DFT-r2SCAN gives Pt3In4 in R-3m, rhombohedral an electronic density of states near the Fermi level (within about 0.4 eV) of 0.400 states/eV per atom.
DFT (LDA) predicts that MgCdTe2 in P4/mmm, tetragonal has an electronic density of states near the Fermi level (within about 0.4 eV) of 0.362 states/eV per atom.
WC predicts that the (010) surface of BaAgBiSe3 in P21/m (8.5 Å film) (remark: doubtful: it includes the strain energy of another functional's geometry) has a surface energy per unit area of 0.5 J m-2.
DFT-HSE06 gives the (110) surface of Pb4SnSe5 in C2/m (8.1 Å film) an electron affinity (EA) of 3.4 eV.
r2SCAN+SOC predicts that Ba2Au5Ga in I4mm, tetragonal (remark: doubtful: it includes the strain energy of another functional's geometry) has an E_f of -0.6 eV per atom.
DFT-PBEsol predicts that the (100) Na5InO4 surface in Pmmn, orthorhombic (11.0 Å film) has a VBM depth below vacuum of 4.0 eV.
r2SCAN+rVV10 gives a neutral Ni antisite on the Co site (Ni_Co) in CuCoNiO4 in Imma, orthorhombic (28-atom cell) (remark: doubtful: the cells may be in different spin or electronic states, so their differences needn't come from the stated change) a calculated energy gap between occupied and unoccupied states of 0.000 eV.
DFT-PBEsol predicts that the (001) face of wilkmanite (Ni3Se4) (5.3 Å film) has a surface energy per unit area of 0.8 J m-2.
r2SCAN+D3(BJ) gives N replacing O (N_O) (site 2 of 5) in TaTi5O12 in C2/m, monoclinic (1 in 24) an electronic density of states near the Fermi level (within about 0.4 eV) of 0.401 states/eV per atom.
DFT-HSE06 gives C substituting for N in TiTaN in P3m1 (1 in 9) a substitution energy E_sub of 1.3 eV.
DFT-PBEsol gives a neutral Ge vacancy (V_Ge) (next to 5 Ge, 1 Nb and 4 Ti) in Ti3NbGe8 in C222, orthorhombic (24-atom cell) an electronic density of states near the Fermi level (within about 0.4 eV) of 0.478 states/eV per atom.
r2SCAN+rVV10 predicts that Cd replacing In (Cd_In) (site 1 of 2) in ThIn2PbTe4 in P2/m, monoclinic (1 in 8) has a calculated energy gap between occupied and unoccupied states of 0.000 eV.
In experiments on CuO2 (Fmmm), the volume is 18.93 Å³/atom (diffraction). rev-vdW-DF2 gives CuO2 in R-3m, rhombohedral a volume per atom of 10 Å^3/atom.
RS-DDH gives K replacing Ba (K_Ba) in Ba3NiO4 in R-3c, rhombohedral (1 in 12) a calculated energy gap between occupied and unoccupied states of 1.154 eV, a net spin magnetic moment per cell of 9 μ_B and a max. atomic spin moment ms of 1.818 μ_B.
DFT-HSE06 predicts that the (100) Fe2Co5Si surface in Pbam, orthorhombic (12.0 Å film) has an electronic density of states near the Fermi level (within about 0.2 eV) of 0.207 states/eV per atom, a spin polarization near the Fermi level of 10.49 % and a max. atomic spin moment ms of 3.374 μ_B.
N12-SX predicts that the (110) CsAlSe2 surface in Ama2, orthorhombic (13.8 Å film) has a VBM depth below vacuum of 5.4 eV.